First-principles data

Compound & Space group & System & experimental value & Functional & Result \\
\hline
BeSO4 & I-4 & - & - & HSE06 & theoretical minimum vertical gap between the valence and conduction bands 9.52 eV \\
RuFeSr2O6 & P21/c, no. 14 & - & - & r2SCAN+U & ΔH_f -2.29 eV atom⁻¹ \\
Ac5GdO8 & P3m1, no. 156 & - & - & r2SCAN & crystal density 8.52 g/cm3; E_hull (compound itself excluded from the hull) 47 meV atom⁻¹; atomisation energy per atom 6.57 eV atom⁻¹ \\
Be3P2 & P63/mmc, no. 194 & - & - & diffusion Monte Carlo on cohesion (with LDA's fixed nodes, against r2SCAN) & DMC correction to E_coh -0.28 eV atom⁻¹ \\
FeDyO3 & R3c, no. 161 & - & FeDyO3 (Pnma): volume = 11.31 Å³/atom (293 K, diffraction) & hybrid HSE06, at 300 K with vibrations & quasi-harmonic atomic volume at 300 K (HSE06) 11.73 Å³ per atom \\
Os3Zr5La7O28 & R-3m, no. 166 & - & - & r2SCAN & total magnetic moment per atom 0.00 μB/atom \\
Mn3AlC & Pm-3m & j: 0.66, double counting: fixed, bands: r2scan, kelvin: 600 & - & r2SCAN+DMFT at 600 K with J = 0.66 eV and a fixed double counting & smaller of the magnetic-ion shares of the valence and conduction band edge states in DMFT, taken as 0 when no gap exists or a wide band sets it 0.00 % \\
Fe4PS3 & P4mm & - & - & r2SCAN & largest site-resolved magnetic moment 2.84 μB; spontaneous magnetization 0.00 T; modulus of the electron spin polarization P(E_F) 0.00 %; energy by which FM order is favored over the best competing order -353.9 meV per magnetic atom \\
PdZrF8 & P21/c & - & - & r2SCAN+rVV10 & total magnetic moment per atom 0.00 μB/atom \\
ZnBeWMoN4 & P3m1 & - & - & r2SCAN & crystal density 8.83 g/cm3; E_hull (compound itself excluded from the hull) 37 meV atom⁻¹; atomisation energy per atom 5.41 eV atom⁻¹ \\
Mg2BaTe3 & Pmn21, no. 31 & - & - & r2SCAN & total magnetic moment per atom 0.00 μB/atom \\
Pb2S & P4/nmm, no. 129 & - & - & r2SCAN+rVV10 & total magnetic moment per atom 0.00 μB/atom \\